Crystal, Space group, System, Theory, Conduction band minimum below the vacuum level [eV], expt.
monoclinic InSe, -, "nanosheet, thickness of 2 layers", PBE+D3, 3.94, "InSe (layered, R3m): electron affinity 4.45 eV (few layers)"
high-temperature clinoenstatite (MgSiO₃), "C2/c, #15", "(001) surface, film 7.4 angstroms in thickness", DFT (PBEsol), 2.87, -